tetragonal cupric oxide (CuO) (P42/mmc), -2.4% strain applied along the [001] axis by r2SCAN meta-GGA -> N(E) within ~0.2 eV of EF 0.524 states/eV per atom, mean Fermi speed 3.133 10⁵ m/s, Drude plasma energy ħω_p averaged over directions 3.716 eV, in-plane Drude plasma frequency 3.137 eV, Drude plasma energy ħω_p along the c axis 4.664 eV, directionally averaged resistivity–mean free path product 12.04 10⁻¹⁶ Ω m²
Cu3Au-type Pt3Sn, +1% biaxial strain parallel to (111) by MACE-MPA-0 (machine-learned potential) -> average volume per atom 17 Å³/atom [experiment: unstrained Pt3Sn (Pm-3m): volume = 16.00 Å³/atom (diffraction)]
tetragonal Ir-Cu compound IrCu (P4mm) by r2SCAN meta-GGA -> formation energy from the elements 0.1 eV per atom
trigonal Cd1 Na2 S1 Te1 (P3m1), +2.25% [1-100]/[0001] shear strain by r2SCAN meta-GGA -> frequency of the lowest Γ-point optical mode (negative values denote imaginary frequencies) 74.70 cm^-1
hexagonal molybdenum aluminum boride MoAlB4 (P6/mmm) by OFR2 -> average volume per atom 9 Å³/atom
RbPBr6 (C2/m) by HSE12 -> calculated band gap Eg 2.0 eV
T′-phase lanthanum cuprate, -2% biaxial strain parallel to (001) by r2SCAN meta-GGA -> phonon contribution to the basal-plane electrical resistivity at 300 K 12.94 μΩ cm, total EPC strength λ 0.143, 300 K electron mean free path 21.32 nm
NiPdZn2As2 (P-4m2), -0.75% uniaxial strain along [100] by DFT (PBEsol) -> N(E) within ~0.2 eV of EF 0.345 states/eV per atom, strain-induced change in total energy 0.027 meV/atom, uniaxial normal stress (compression negative) -0.302 GPa
MgLa2SiO6 (I4/m), +2.4% biaxial strain in the (001) plane by r2SCAN meta-GGA -> frequency of the lowest Γ-point optical mode (negative values denote imaginary frequencies) -86.66 cm^-1, direction-averaged optical dielectric constant 4.360, polarization-averaged long-wavelength refractive index 2.088, birefringence Δn (ne − no) 0.019
tetragonal Hf-Co-Al compound HfCoAl5 (P4/mmm) by HISS -> N(E) within ~0.2 eV of EF 0.240 states/eV per atom
orthorhombic Ge2 Si2 Ta1 W1 (Cmmm) by LAK -> N(E) within ~0.2 eV of EF 0.227 states/eV per atom
trigonal indium aluminum phosphide In2AlP3 (P-3m1), -2% biaxial strain parallel to (0001) by DFT-LDA -> calculated band gap Eg 0.0 eV
hexagonal Br1 H1 S1 Sr1 (P63mc) by HSE06 hybrid DFT -> average volume per atom 30 Å³/atom
tetragonal Cs-Sr-Pb-Bi compound Cs2SrPbBi2 (P-4m2) by DFT (PBEsol) -> formation energy from the elements -0.5 eV per atom
trigonal Ge1 Mg4 O8 Si1 (P3m1) by DFT (PBEsol) -> ε(0) 8
ScAlN2 (P3m1), at 2.5 GPa by DFT (PBEsol) -> frequency of the lowest Γ-point optical mode (negative values denote imaginary frequencies) 210.2 cm^-1, orientation-averaged phonon thermal conductivity at 300 K 71.79 W m⁻¹ K⁻¹, lattice thermal conductivity perpendicular to the c axis at 300 K 77.26 W m⁻¹ K⁻¹, lattice thermal conductivity κL along c at 300 K 60.85 W m⁻¹ K⁻¹, isotropic average of the lattice thermal conductivity tensor at 300 K in the absence of isotopic disorder 71.83 W m⁻¹ K⁻¹
monoclinic copper zinc indium sulfide Cu2ZnIn2S5 (Cm) by r2SCAN meta-GGA -> lattice parameter along the a axis 20.26 Å, b-axis lattice constant 3.911 Å, lattice constant c 5.476 Å, crystallographic density Dx 4.630 g cm⁻³, average nearest-neighbor distance 2.336 Å, ∠(a, c) of the conventional cell 105.7 deg
rhombohedral scandium tin antimonide Sc2SnSb (R-3m) by r2SCAN meta-GGA -> average volume per atom 25 Å³/atom
PbSi7C2Ge6 (Imm2), +0.8% uniaxial strain along [001] by r2SCAN meta-GGA -> N(E) within ~0.4 eV of EF 0.191 states/eV per atom, strain-induced change in total energy 0.310 meV/atom, uniaxial normal stress (compression negative) 0.729 GPa
SiO2 (P6322) by GW (G0W0 from HSE06) -> calculated band gap Eg 9.2 eV [experiment: SiO2 (phase not stated): band gap = 9.0 eV (indirect)]
tetragonal Ag1 As2 Ga3 Se2 (P-4m2), +2.4% biaxial strain parallel to (110), zero out-of-plane strain by PET-MAD-S 1.6+D3(BJ) (machine-learned potential) (remark: without LO-TO splitting) -> highest-frequency Γ mode without LO–TO splitting 263 cm^-1
ε-Ag3Sn (Pmmn), +0.75% strain applied along the [010] axis by HSE06 hybrid DFT -> calculated band gap Eg 0.0 eV [experiment: unstrained Ag3Sn (Pmmn): band gap = 0 eV (a metal, no gap)]
CsRbLiInH6 (P3m1) by PET-OMat-S (machine-learned potential) -> GH 8.79 GPa, E_Hill 22.07 GPa, second-order elastic constant C11 28.40 GPa, second-order elastic constant C12 10.41 GPa, second-order elastic constant C13 1.25 GPa, second-order elastic constant C33 54.61 GPa
thortveitite-type scandium pyrogermanate (C2/m), +0.75% biaxial strain parallel to (100) by r2SCAN meta-GGA -> calculated band gap Eg 5.0 eV